tetragonal MoB by r2SCAN -> a 3.115 Å, unit-cell edge length c 16.97 Å, density ρ 8.613 g cm⁻³, average nearest-neighbour interatomic distance 2.090 Å, shortest B–X distance (X in the first shell) 1.868 Å, d_max from B to its first coordination shell 1.868 Å; vs measured: a = 3.11, c = 16.97 Å (α, MoB type), density = 8.65 g/cm³ (α)
In5AlN3P3 (P3m1) by r2SCAN -> a 3.795 Å, unit-cell edge length c 18.69 Å, density ρ 5.245 g cm⁻³, average nearest-neighbour interatomic distance 2.221 Å
FrLiZnPo2 (I-4m2) by r2SCAN -> a 4.627 Å, unit-cell edge length c 16.28 Å, density ρ 6.798 g cm⁻³, average nearest-neighbour interatomic distance 3.081 Å, mean Zn–neighbor distance (4 nearest neighbors) 2.831 Å
MgBeSn2P2As2 (P1) by HSE06 -> a 5.699 Å, b-axis length 5.704 Å, unit-cell edge length c 7.009 Å, density ρ 4.278 g cm⁻³, average nearest-neighbour interatomic distance 2.347 Å, shortest Be–X distance (X in the first shell) 2.197 Å
BaLaAl2Ge2 (P-3m1) by r2SCAN -> a 4.292 Å, unit-cell edge length c 9.757 Å, density ρ 5.073 g cm⁻³, average nearest-neighbour interatomic distance 2.802 Å
SrPb2O2I2 (C2/m) by r2SCAN+rVV10 -> a 13.42 Å, b-axis length 4.102 Å, unit-cell edge length c 8.702 Å, density ρ 6.635 g cm⁻³, average nearest-neighbour interatomic distance 2.556 Å, cell angle beta (conventional cell) 124.6 °
TiNiAl4 (Amm2) by r2SCAN -> a 3.834 Å, b-axis length 3.925 Å, unit-cell edge length c 11.50 Å, density ρ 4.117 g cm⁻³, average nearest-neighbour interatomic distance 2.581 Å
TiTe3 (P21/m), at 4 GPa by r2SCAN+D3(BJ) -> a 5.763 Å, b-axis length 3.643 Å, unit-cell edge length c 9.586 Å, density ρ 7.184 g cm⁻³, average nearest-neighbour interatomic distance 2.787 Å, shortest Ti–X distance (X in the first shell) 2.779 Å
PdPbF6 (R-3), +2% biaxial strain in the (0001) plane by r2SCAN (remark: doubtful: two programs disagree under PBEsol) -> a 5.415 Å
TiCrRu5Ir (Amm2) by r2SCAN -> a 3.768 Å, b-axis length 7.621 Å, unit-cell edge length c 7.600 Å, density ρ 12.13 g cm⁻³, average nearest-neighbour interatomic distance 2.596 Å, shortest Cr–X distance (X in the first shell) 2.556 Å
Li2PbGeSe4 (I-42m) by HSE06 -> a 6.853 Å, unit-cell edge length c 8.137 Å, density ρ 5.298 g cm⁻³, average nearest-neighbour interatomic distance 2.515 Å, mean Se–neighbor distance (3 nearest neighbors) 2.496 Å
Ca2MgAl3 (R-3m) by r2SCAN -> a 5.792 Å, unit-cell edge length c 14.04 Å, density ρ 2.265 g cm⁻³, average nearest-neighbour interatomic distance 3.040 Å
FeCo3B2 (Fmm2) by r2SCAN -> a 4.138 Å, b-axis length 7.200 Å, unit-cell edge length c 7.040 Å, density ρ 8.052 g cm⁻³, average nearest-neighbour interatomic distance 2.115 Å, mean Fe–neighbor distance (15 nearest neighbors) 2.468 Å
CaClI (C2/m) by HSE06+D3 -> a 14.39 Å, b-axis length 4.335 Å, unit-cell edge length c 7.422 Å, density ρ 3.122 g cm⁻³, average nearest-neighbour interatomic distance 2.877 Å, cell angle beta (conventional cell) 111.5 °
alpha-VIr, -1.2% uniaxial strain along [010] by r2SCAN -> a 5.776 Å, b-axis length 6.647 Å, unit-cell edge length c 2.817 Å, density ρ 14.94 g cm⁻³, average nearest-neighbour interatomic distance 2.480 Å, shortest Ir–X distance (X in the first shell) 2.628 Å; vs measured: VIr (Cmmm): a = 5.791, b = 6.756, c = 2.796 Å (diffraction, on the paper's own axes)
SnO2 (Pnma) by HSE06 -> a 7.834 Å, b-axis length 3.318 Å, unit-cell edge length c 5.346 Å, density ρ 7.203 g cm⁻³, average nearest-neighbour interatomic distance 2.084 Å, closest interatomic contact involving tin 2.071 Å; vs measured: SnO2 (tetragonal, P42/mnm): density = 6.9 g/cm³
alpha-PtO2 (P6_3mc), -2% biaxial strain in the (0001) plane by r2SCAN+D3(BJ) -> a 3.066 Å, unit-cell edge length c 8.522 Å, density ρ 10.87 g cm⁻³, average nearest-neighbour interatomic distance 2.022 Å, shortest Pt–X distance (X in the first shell) 2.021 Å, d_max from Pt to its first coordination shell 2.022 Å; vs measured: unstrained PtO2 (P63mc): a = 3.1, c = 8.32 Å (powder); unstrained PtO2 (phase not stated): density = 10200 kg/m³ (298 K)
TaTi3Si2Ge2 (Pmmm) by r2SCAN -> a 3.635 Å, b-axis length 4.558 Å, unit-cell edge length c 7.494 Å, density ρ 7.035 g cm⁻³, average nearest-neighbour interatomic distance 2.602 Å
TaMoS3Te (P3m1) by r2SCAN+D3(BJ) -> a 3.320 Å, unit-cell edge length c 12.79 Å, density ρ 6.810 g cm⁻³, average nearest-neighbour interatomic distance 2.493 Å, shortest S–X distance (X in the first shell) 2.431 Å, d_max from S to its first coordination shell 2.439 Å
moganite (SiO2) (C2/c), +1% biaxial strain in the (010) plane by r2SCAN -> a 13.93 Å, b-axis length 4.870 Å, unit-cell edge length c 8.799 Å, density ρ 2.575 g cm⁻³, average nearest-neighbour interatomic distance 1.612 Å, shortest O–X distance (X in the first shell) 1.612 Å; vs measured: unstrained SiO2 (crystalline silica): density = 2.66 g/cm³
ScAl3N4 (P3m1), -1% biaxial strain in the (0001) plane by r2SCAN -> a 3.163 Å, unit-cell edge length c 10.36 Å, density ρ 3.366 g cm⁻³, average nearest-neighbour interatomic distance 1.909 Å, shortest N–X distance (X in the first shell) 1.881 Å, d_max from N to its first coordination shell 2.160 Å
PdAgO2 (C2/m) by r2SCAN -> a 13.08 Å, b-axis length 3.031 Å, unit-cell edge length c 6.172 Å, density ρ 7.503 g cm⁻³, average nearest-neighbour interatomic distance 2.029 Å, cell angle beta (conventional cell) 117.0 °
Ga2Al3P2Sb3 (R3m) by HSE06 -> a 4.151 Å, unit-cell edge length c 51.16 Å, density ρ 4.226 g cm⁻³, average nearest-neighbour interatomic distance 2.486 Å, shortest P–X distance (X in the first shell) 2.376 Å, d_max from P to its first coordination shell 2.488 Å
ordered Cd0.5Zn0.5Se (Pmc2_1) by HSE06 -> a 4.165 Å, b-axis length 7.274 Å, unit-cell edge length c 6.852 Å, density ρ 5.371 g cm⁻³, average nearest-neighbour interatomic distance 2.517 Å
InAu2Sb (Pm) by r2SCAN -> a 4.154 Å, b-axis length 3.928 Å, unit-cell edge length c 5.578 Å, density ρ 11.83 g cm⁻³, average nearest-neighbour interatomic distance 2.803 Å, cell angle beta (conventional cell) 103.4 °
Rb2K2SeS (Pmn2_1), -1% biaxial strain in the (010) plane by r2SCAN -> a 5.039 Å, b-axis length 8.468 Å, unit-cell edge length c 9.537 Å, density ρ 2.939 g cm⁻³, average nearest-neighbour interatomic distance 3.254 Å, shortest K–X distance (X in the first shell) 3.147 Å
TiMo3Ga2C2 (P3m1) by r2SCAN -> a 3.051 Å, unit-cell edge length c 13.13 Å, density ρ 7.834 g cm⁻³, average nearest-neighbour interatomic distance 2.267 Å
Pd3AgCu2 (P-3m1) by r2SCAN -> a 2.751 Å, unit-cell edge length c 13.04 Å, density ρ 10.76 g cm⁻³, average nearest-neighbour interatomic distance 2.634 Å
Mg2CdZn3Te6 (P3m1), +0.8% biaxial strain in the (0001) plane by r2SCAN -> a 4.480 Å, unit-cell edge length c 21.86 Å, density ρ 4.906 g cm⁻³, average nearest-neighbour interatomic distance 2.711 Å, shortest Mg–X distance (X in the first shell) 2.769 Å, d_max from Mg to its first coordination shell 2.793 Å
BeZnSe2 (Pna2_1) by r2SCAN -> a 6.585 Å, b-axis length 7.651 Å, unit-cell edge length c 6.283 Å, density ρ 4.875 g cm⁻³, average nearest-neighbour interatomic distance 2.289 Å, shortest Be–X distance (X in the first shell) 2.233 Å
Rb2PdS2 (Immm) by r2SCAN -> a 3.652 Å, b-axis length 7.366 Å, unit-cell edge length c 9.846 Å, density ρ 4.281 g cm⁻³, average nearest-neighbour interatomic distance 2.786 Å, shortest S–X distance (X in the first shell) 2.390 Å
Co2PtNi2 (C2/m) by PBEsol -> a 7.944 Å, b-axis length 3.576 Å, unit-cell edge length c 5.641 Å, density ρ 12.49 g cm⁻³, average nearest-neighbour interatomic distance 2.462 Å, cell angle beta (conventional cell) 134.4 °